Simulation summary

Q: What does r2SCAN give for orthorhombic ordered W0.5Mo0.5O2 [Cmmm] (-1.5% uniaxial strain along [001])?
A: The V/N is 11 Å³/atom.

Task: estimate the rVV10 result for triclinic As4SO3 [P1].
Answer: mass density 4.102 g cm⁻³, mean distance to the closest neighbouring atom 1.939 angstrom, lattice parameter a 5.203 angstrom, unit cell dimension b 5.204 angstrom, c-axis lattice parameter 6.204 angstrom and average distance from S to its 2 nearest neighbors 2.320 angstrom

Q: What does SevenNet-l3i5 (machine-learned potential) give for tetragonal intermetallic Sc2ZnIn [P4/mmm] (remark: without LO-TO splitting)?
A: The top zone-centre optical mode is 167 1/cm.

Q: What does PBEsol give for NaLuPoTe [P3m1] (3 + 3 superlattice)?
A: The θD^el is 172.4 K.

Task: estimate the HSE12 result for tetragonal NaBrF4 [I-4].
Answer: theoretical Eg (direct) 5.865 eV

Task: estimate the mTASK result for rhombohedral GeSnO3 [R-3c].
Answer: directionally averaged hole effective mass (harmonic mean) 1.363 m0

Task: estimate the HSE06 result for cubic intermetallic FeIr7 [Fm-3m] (at 15 GPa) (remark: not the ground state).
Answer: net spin moment 0.6 μ_B/atom

Q: What does rev-vdW-DF2 give for trigonal LaPtI (lanthanum platinum iodide) [P-3m1] (+2.25% biaxial strain in the (0001) plane)?
A: The V/N is 34 Å³/atom.

Q: What does HSE06 give for GaAlN2 [I-42d] (-1.5% biaxial strain in the (001) plane)?
A: The V/N is 11 Å³/atom.

Q: What does rVV10 give for beta-PbO [Pbcm] (-1% biaxial strain in the (100) plane)?
A: The strain-induced change in total energy is 1.197 meV/atom and the direction-averaged in-plane stress σip (positive for tension) is -0.980 GPa.

Q: What does HSE06 give for orthorhombic Ba2CdO3 (barium cadmium oxide) [Immm] (remark: doubtful: two programs disagree under PBEsol)?
A: The heat of formation is -2.0 eV atom⁻¹.

Task: estimate the HSE06 result for orthorhombic intermetallic V2Al [Cmcm] (+3% biaxial strain in the (010) plane).
Answer: V/N 14 Å³/atom

Task: estimate the r2SCAN result for rhombohedral Na2CdSnCl6 (sodium cadmium tin chloride) [R3].
Answer: heat of formation -1.6 eV atom⁻¹

Task: estimate the PBEsol result for cubic intermetallic LiRh2In [Fm-3m].
Answer: V/N 15 Å³/atom

Task: estimate the r2SCAN+SOC result for trigonal Ga2AlBSb4 [P3m1] (-1% biaxial strain in the (0001) plane).
Answer: V/N 26 Å³/atom

Q: What does PBEsol give for orthorhombic Tl2H2I3Br [Fmm2] (+0.5% biaxial strain in the (001) plane)?
A: The strain-induced change in total energy is 0.139 meV/atom and the direction-averaged in-plane stress σip (positive for tension) is 0.145 GPa.

Q: What does SevenNet-l3i5 (machine-learned potential) give for tetragonal Cd2Y6Ga3Si (cadmium yttrium gallium silicide) [I4mm]?
A: The isotropic shear modulus μ (Hill approximation) is 14.63 GPa, the aggregate Young's modulus Y (VRH) is 40.74 GPa, the second-order elastic constant C11 is 91.02 GPa, the second-order elastic constant C12 is 37.66 GPa, the second-order elastic constant C13 is 60.00 GPa and the second-order elastic constant C33 is 70.33 GPa.

Task: estimate the r2SCAN result for Mg2CdPd3Zn2 [Immm].
Answer: minimum optical phonon frequency ω_min at the Γ point (imaginary modes negative) 79.41 1/cm

Task: estimate the LDA result for tetragonal InGa2P3 (indium gallium phosphide) [I-4m2] (at 8 GPa).
Answer: V/N 20 Å³/atom

Q: What does PBEsol0 give for hexagonal ZnS (zinc sulfide) [P63mc] (+3% biaxial strain in the (0001) plane, other dimensions held)?
A: The theoretical band gap Eg is 3.5 eV.
Experimentally, unstrained ZnS (phase not stated) has a band gap of 3.6 eV (bulk).

Q: What does OFR2 give for trigonal intermetallic Pt3Cd2Cu [P-3m1]?
A: The V/N is 16 Å³/atom.

Q: What does PBEsol give for trigonal intermetallic NiRu2Al3 [P-3m1]?
A: The electronic density of states near the Fermi level (within about 0.2 eV) is 0.234 states/eV per atom, the intraband plasma frequency ωp (isotropic average) is 5.007 eV, the ab-plane unscreened plasma frequency is 5.213 eV, the c-axis Drude plasma frequency is 4.566 eV, the bulk resistivity × MFP, directional mean is 14.81 10⁻¹⁶ Ω m² and the ρλ figure of merit for basal-plane transport is 13.85 10⁻¹⁶ Ω m².

Task: estimate the MACE-MPA-0 (machine-learned potential) result for Sr2OIBr [Ima2] (-1.5% biaxial strain in the (100) plane).
Answer: strain-induced change in total energy 2.302 meV/atom and direction-averaged in-plane stress σip (positive for tension) -0.809 GPa

Q: What does PBEsol+SOC give for NbPt3 [Pm-3m] (+1% biaxial strain in the (001) plane)?
A: The V/N is 16 Å³/atom.
Experiment gives unstrained NbPt3 (P21/m) a volume of 15.35 Å³/atom (diffraction).